Computed values

With HSE06 hybrid DFT, we obtain for BiAsSe in Pnma a calculated electronic band gap of 0.0 eV.

With r2SCAN meta-GGA, we obtain for FeW3 in Fm-3m a density of states within about 0.2 eV of the Fermi energy of 0.551 states/eV per atom, an average Fermi velocity of 3.320 10⁵ m/s, a spin polarisation near the Fermi level of 22.13 % and a maximum spin magnetic moment on a single atom of 2.520 Bohr magnetons.

Calculations on CuMo8 in I4/mmm (uniaxially strained by +1.5% along [110]) with DFT (PBEsol) yield a density of states within about 0.2 eV of the Fermi energy of 0.781 states/eV per atom, a total energy per atom referenced to zero strain of 2.271 meV atom⁻¹ and a uniaxial stress σ (positive in tension) of 3.335 GPa.

Calculations on body-centered cubic elemental potassium with MACE-MPA-0 (machine-learned potential) yield a bulk elastic modulus of 4 GPa. As measured, K (Im-3m) has a bulk modulus of 3.2 GPa (experimental value quoted from Kittel's table).

With OFR2, we obtain for MoRuGe in P-6m2 a formation enthalpy of -0.1 eV per atom.

With rev-vdW-DF2, we obtain for MnRuI6 in C2/m (remark: doubtful) a cell volume per atom of 32 A^3/atom.

With DFT-LDA, we obtain for Ba2MnB2O6 in R-3m (remark: not the ground state; doubtful: it includes the strain energy of another functional's geometry) a formation enthalpy of -2.7 eV per atom.

With r2SCAN meta-GGA, we obtain for USiS in P4/nmm (+1.6% biaxial strain parallel to (001)) (remark: doubtful) a cell volume per atom of 21 A^3/atom. Experiment gives unstrained USiS (P4/nmm) a volume of 19.59 Å³/atom (diffraction).